We ran HSE on Mn(NH2)2 [I-42d] and found that its calculated least direct gap is 3.52 eV. We ran HSE on rubidium auride [Fm-3m] and found that its calculated least direct gap is 2.65 eV and its calculated band gap with spin-orbit coupling is 2.60 eV. When MgB50C2 [P-4] is calculated with r²SCAN, the calculated least direct gap is 1.97 eV. We ran r²SCAN+rVV10 on CuIn3Te5 [P21] and found that its calculated least direct gap is 0.75 eV. When BaAg2SiS4 [I-42m] is calculated with HSE, the calculated least direct gap is 2.58 eV. Measurements on it find a smallest direct gap of 2.7 eV (powder, diffuse reflectance). When cupric oxide [C2/c] is calculated with r²SCAN+U, the calculated least direct gap is 1.33 eV. When Cd8Ru3Nb5O28 [C2] is calculated with HSE, the calculated least direct gap is 1.95 eV. When ordered Sc0.8In0.2N [C2/m] is calculated with r²SCAN, the calculated least direct gap is 1.67 eV. When schiavinatoite (NbBO4) is calculated with HSE, the calculated least direct gap is 4.27 eV. When K3LuF6 [P21/c] is calculated with r²SCAN0, the calculated least direct gap is 9.64 eV, the calculated band gap with spin-orbit coupling is 9.35 eV, the density is 3.76 g/cm³ and the energy above competing phases is 13 meV/atom. When zinc aluminum selenide [I-4] is calculated with HSE, the calculated least direct gap is 3.30 eV. Experiment gives it a band gap of 3.52 eV (13 K, optical energy gap). We ran r²SCAN+U on Ni3TiO5 [P2_1/c] and found that its calculated least direct gap is 2.62 eV. We ran r²SCANh on Cs10Bi8Cu4S19 [R3m] and found that its calculated least direct gap is 2.35 eV, its density is 4.96 g/cm³ and its energy above competing phases is 58 meV/atom. We ran r²SCAN on magnesium selenide [P-43m] and found that its calculated least direct gap is 3.33 eV. Measurements on MgSe (zinc blende, F-43m) find a band gap of 4.05 eV (300 K). When rubidium lead trichloride [I4mm] is calculated with r²SCAN+rVV10, the calculated least direct gap is 3.49 eV. We ran r²SCAN+rVV10 on MnFeSnSe3 [P-1] and found that its calculated least direct gap is 0.42 eV. When ZnWN2 [P3m1] is calculated with r²SCAN, the calculated least direct gap is 1.49 eV. We ran HSE on Cs2Mn3S4 [Ibam] and found that its calculated least direct gap is 3.69 eV, its density is 3.75 g/cm³ and its energy above competing phases is -68 meV/atom. As measured, Cs2Mn3S4 (Ibam) has a density of 3.83 g/cm³ (orthorhombic, single crystal, pycnometry). We ran r²SCAN on GeRu2O6 [P-42_1m] and found that its calculated least direct gap is 0.42 eV. When NaCaNbSiO6 [R3] is calculated with HSE, the calculated least direct gap is 4.46 eV. We ran HSE on TlMg2OsO6 [R3] and found that its calculated least direct gap is 2.30 eV, its density is 7.96 g/cm³ and its energy above competing phases is 33 meV/atom. We ran r²SCAN+U on Ni3SiO5 [Pnma] and found that its calculated least direct gap is 3.21 eV. We ran HSE on boron arsenate [Cc] and found that its calculated least direct gap is 6.92 eV. We ran r²SCAN+rVV10 on Au2IrWSe6 [P-1] and found that its calculated least direct gap is 0.89 eV. When Ca4P2Te [I-42d] is calculated with r²SCAN, the calculated least direct gap is 2.03 eV. We ran r²SCAN on Ge2Si [C2] and found that its calculated least direct gap is 0.85 eV. We ran HSE on magnesium bismuthide [R-3] and found that its calculated least direct gap is 0.65 eV. We ran HSE on Na2BaMgI6 [R3] and found that its calculated least direct gap is 4.51 eV and its calculated band gap with spin-orbit coupling is 4.18 eV. When tungsten dinitride [Cm] is calculated with r²SCAN, the calculated least direct gap is 0.75 eV. We ran r²SCAN on LuGa3O6 [P2_1/c] and found that its calculated least direct gap is 2.90 eV. When Cu5MnO4 [P-1] is calculated with r²SCAN+U, the calculated least direct gap is 0.33 eV. When K2ZnO(O2) [Cmc2_1] is calculated with HSE, the calculated least direct gap is 3.88 eV.